DFT (r2SCAN) predicts that C49 TiSi2 [Cmcm] (+1.5% uniaxial strain along [001]) has a longest Si bond length in the first coordination shell of 3.166 Å and an average strain perpendicular to the loading direction of -0.363 %.
DFT-PBEsol gives CuKSe [Cmcm, orthorhombic] (remark: without LO-TO splitting) a highest Γ-point phonon frequency of 334 cm^-1.
DFT-PBEsol gives CaO₄Zn₃ [Pm3̄m, cubic] a hole eff. mass (directional harmonic avg.) of 0.829 mₑ, a Hill shear modulus of 78.66 GPa, a Hill-averaged Young's modulus of 202.6 GPa, a max. Γ phonon freq. (computed cell) of 570.0 cm^-1, a VRH Poisson's ratio of 0.288 and a longitudinal wave speed cL in a polycrystal of 6.749 km s⁻¹.
MACE-MPA-0 (machine-learned potential) gives Ba₃Nb₂O₉Sr [P3̄m1, trigonal] (+3% uniaxial strain along [11-20], other dimensions held) a total energy per atom referenced to zero strain of 7.318 meV atom⁻¹ and a stress along the uniaxial loading direction (positive for tension) of 4.585 GPa.
hybrid DFT (HSE06) predicts that BaC₆Fe₂Sr [Fm3̄m, cubic] (remark: doubtful; without LO-TO splitting) has a highest Γ-point phonon frequency of 498 cm^-1.
DFT (r2SCAN) gives HgK₂Se₄Sn [I4̄2m, tetragonal] a lattice constant a of 8.120 Å, a c-axis lattice parameter of 7.053 Å, a density ρ of 5.095 g/cm3, a ⟨dNN⟩ of 2.794 Å, a shortest Se nearest-neighbour distance of 2.555 Å and a longest Se bond length in the first coordination shell of 2.735 Å. Experimentally, it has a = 8.068, c = 6.95 Å (diffraction). Experimentally, HgK2Se4Sn (tetragonal) has a density of 5.237 g/cm³ (203 K, X-ray density).
DFT-PBEsol predicts that Mo₃N₄W [P6̄m2, hexagonal] (+1.6% uniaxial strain along [11-20], other dimensions held) has a density of electronic states g(E) within roughly 0.2 eV on either side of the Fermi level of 0.532 states/eV per atom, a total energy per atom referenced to zero strain of 5.021 meV atom⁻¹ and a stress along the uniaxial loading direction (positive for tension) of 9.884 GPa.
LDA (VWN) predicts that Hf2PdAg [P4/mmm] (on the lattice of Lu2PdAg) has a density of electronic states g(E) within roughly 0.2 eV on either side of the Fermi level of 1.129 states/eV per atom.